DFT results

RhNaGe (P4/nmm, #129) by r²SCAN => average volume per atom 19 Å3/atom
GaPtIrNpSi (Cmme, #67) by r²SCAN => average volume per atom 18 Å3/atom
CoBa2O3 (P-1, #2) by r2SCAN+U => average volume per atom 17 Å3/atom
inverse spinel Fe2CoO4 (P4122, #91) by r2SCAN+U => average volume per atom 11 Å3/atom
ReCrW2B4 (Pmm2, #25) by r²SCAN => average volume per atom 10 Å3/atom
MgZrBr3Cl3 (P-31m) by PBE => average volume per atom 32 Å3/atom
ordered K0.4Na2.6Bi (Immm, #71) by r2SCAN+rVV10 => average volume per atom 28 Å3/atom
PtIBr (P-1, #2) by r2SCAN+rVV10 => average volume per atom 31 Å3/atom
Na4P2O7 (P1, #1) by r²SCAN => average volume per atom 13 Å3/atom [experimental value: Na4P2O7 (P212121): volume 13.09 Å³/atom (diffraction)]
V3TaP4 (P-3m1, #164) by r²SCAN => average volume per atom 14 Å3/atom
Rh4SrSbAs2 (P4/mmm, #123), spin-unpolarized by r²SCAN => average volume per atom 19 Å3/atom
MnLa3AsO3Te (P4/nmm, #129) by r²SCAN => average volume per atom 21 Å3/atom
Bi2Ca2Sr (P-3m1, #164) by PBE => average volume per atom 39 Å3/atom
Ni2FeMgSb2 (I-42d, #122) by r²SCAN => average volume per atom 17 Å3/atom
Pd3Rb2Te4 (Fmmm, #69) by r²SCAN => average volume per atom 32 Å3/atom
NiLi2B3 (P21/m, #11), spin-unpolarized by r²SCAN => average volume per atom 10 Å3/atom